{"compound": "TaRh₅", "space_group": "Cmmm", "method": "DFT-PBEsol", "remark": "without LO-TO splitting", "highest zone-center phonon frequency [cm-1]": 249}
{"compound": "Ba₂ScNbO₆", "space_group": "Amm2", "system": "-4.5% equibiaxial strain in (010)", "method": "DFT-PBEsol", "remark": "without LO-TO splitting", "highest zone-center phonon frequency [cm-1]": 860}
{"compound": "Pt₄Rh₂NiAl₇", "space_group": "C2/m", "method": "DFT-PBEsol", "remark": "without LO-TO splitting", "highest zone-center phonon frequency [cm-1]": 352}
{"compound": "C₃H₆Cl₆Si₃", "space_group": "P1̄", "system": "1 GPa", "method": "rVV10", "remark": "without LO-TO splitting", "highest zone-center phonon frequency [cm-1]": 3036}
{"compound": "Hf3Zr3GeSi2", "space_group": "P-62m", "method": "DFT-PBEsol", "remark": "without LO-TO splitting", "highest zone-center phonon frequency [cm-1]": 335}
{"compound": "vacancy-ordered double perovskite Rb₂PtCl₆", "method": "r2SCAN+D3(BJ)-ATM", "remark": "without LO-TO splitting", "highest zone-center phonon frequency [cm-1]": 342}
{"compound": "Zr₄GeC₂Se", "space_group": "P6̄m2", "method": "MACE-MPA-0 (machine-learned potential)", "remark": "without LO-TO splitting", "highest zone-center phonon frequency [cm-1]": 458}
{"compound": "Ti3Nb2V2N7", "space_group": "R3m", "method": "PET-MAD-S 1.6 (machine-learned potential)", "remark": "without LO-TO splitting", "highest zone-center phonon frequency [cm-1]": 616}
{"compound": "SrPdGa", "space_group": "P6̄2m", "method": "PET-OMat-S (machine-learned potential)", "remark": "without LO-TO splitting", "highest zone-center phonon frequency [cm-1]": 160}
{"compound": "CoFeBi₂O₈", "space_group": "Cmmm", "method": "SevenNet-l3i5 (machine-learned potential)", "remark": "without LO-TO splitting", "highest zone-center phonon frequency [cm-1]": 609}
{"compound": "Cs₂TiI₃Cl₃", "space_group": "Fmm2", "method": "SevenNet-l3i5+D3(BJ) (machine-learned potential)", "remark": "without LO-TO splitting", "highest zone-center phonon frequency [cm-1]": 330}
{"compound": "KB₂SbO₆", "space_group": "R3̄", "method": "SevenNet-0 (machine-learned potential)", "remark": "without LO-TO splitting", "highest zone-center phonon frequency [cm-1]": 1159}
{"compound": "Ti3Ag", "space_group": "Pm-3m", "method": "DFT-r2SCAN", "remark": "without LO-TO splitting", "highest zone-center phonon frequency [cm-1]": 242}
{"compound": "Cr₄N", "space_group": "Pm3̄m", "method": "DFT-PBEsol", "remark": "without LO-TO splitting", "highest zone-center phonon frequency [cm-1]": 768}
{"compound": "PuCoC₂", "space_group": "Amm2", "system": "ε_biax = +2.25% in the (001) plane, all other strains zero", "method": "DFT-PBEsol", "remark": "without LO-TO splitting", "highest zone-center phonon frequency [cm-1]": 1195}
{"compound": "Pd₂AuSn", "space_group": "P4/mmm", "method": "DFT-HSE06", "remark": "doubtful: it relaxed to a cell whose proportions differ from the given one's by over 8%; without LO-TO splitting", "highest zone-center phonon frequency [cm-1]": 171}
{"compound": "Cu₂ScIn₅P₄S₄", "space_group": "I4̄2m", "method": "MACE-MPA-0 (machine-learned potential)", "remark": "without LO-TO splitting", "highest zone-center phonon frequency [cm-1]": 307}
{"compound": "ZrWGe", "space_group": "I4/mmm", "method": "MACE-MPA-0 (machine-learned potential)", "remark": "without LO-TO splitting", "highest zone-center phonon frequency [cm-1]": 230}
{"compound": "Al₆N₂P₃Sb", "space_group": "Pm", "method": "MACE-MPA-0 (machine-learned potential)", "remark": "without LO-TO splitting", "highest zone-center phonon frequency [cm-1]": 581}
{"compound": "CO2-III", "space_group": "Cmce", "system": "at 4 GPa", "method": "HSE06+D3", "remark": "without LO-TO splitting", "highest zone-center phonon frequency [cm-1]": 2472, "experimental value": "CO2 (alpha-CO2 (cubic), Pa-3): highest zone-centre phonon 2344 cm⁻¹ (film, 65 K, infrared transmission spectroscopy)"}
{"compound": "YI3", "space_group": "P63/m", "system": "on the lattice of NpI3", "method": "DFT-PBEsol", "remark": "without LO-TO splitting", "highest zone-center phonon frequency [cm-1]": 137}
{"compound": "BaCaScTiO₆", "space_group": "F4̄3m", "method": "DFT-HSE06", "remark": "without LO-TO splitting", "highest zone-center phonon frequency [cm-1]": 793}
{"compound": "V₄Al", "space_group": "Fmmm", "method": "PET-OMat-S (machine-learned potential)", "remark": "without LO-TO splitting", "highest zone-center phonon frequency [cm-1]": 313}
{"compound": "Ru₄Cu", "space_group": "Immm", "method": "PET-OMat-S (machine-learned potential)", "remark": "without LO-TO splitting", "highest zone-center phonon frequency [cm-1]": 237}
{"compound": "Sr₂AuCuP₂", "space_group": "P6̄m2", "method": "DFT-PBEsol", "remark": "without LO-TO splitting", "highest zone-center phonon frequency [cm-1]": 278}
{"compound": "Ti₆CO₂", "space_group": "P3̄1m", "method": "DFT-HSE06", "remark": "without LO-TO splitting", "highest zone-center phonon frequency [cm-1]": 658}
{"compound": "rock salt InSb", "method": "DFT (LDA)", "remark": "without LO-TO splitting", "highest zone-center phonon frequency [cm-1]": 112, "experimental value": "InSb (F-43m): highest zone-centre phonon 184.8 cm⁻¹"}
{"compound": "CaCo₇O₁₂", "space_group": "Im3̄", "method": "PET-OMat-S (machine-learned potential)", "remark": "not the ground state; without LO-TO splitting", "highest zone-center phonon frequency [cm-1]": 658}
{"compound": "NbS₂", "system": "2D sheet, εyy = +2%, other strain components zero, y in-plane and ⊥ shortest lattice vector", "method": "PET-OMat-S (machine-learned potential)", "remark": "without LO-TO splitting", "highest zone-center phonon frequency [cm-1]": 370}
{"compound": "AgInSe₂", "space_group": "P3m1", "method": "PET-OMAD-S (machine-learned potential)", "remark": "without LO-TO splitting", "highest zone-center phonon frequency [cm-1]": 219, "experimental value": "AgInSe2 (I-42d): highest zone-centre phonon 219 cm⁻¹ (single crystal, polarised far-infrared reflectivity at room temperature)"}
{"compound": "Zr₅MnRh₄", "space_group": "P4/mmm", "method": "DFT-PBEsol", "remark": "without LO-TO splitting", "highest zone-center phonon frequency [cm-1]": 246}
{"compound": "Sc2TaNbO8", "space_group": "Pnc2", "method": "MACE-MPA-0 (machine-learned potential)", "remark": "without LO-TO splitting", "highest zone-center phonon frequency [cm-1]": 813}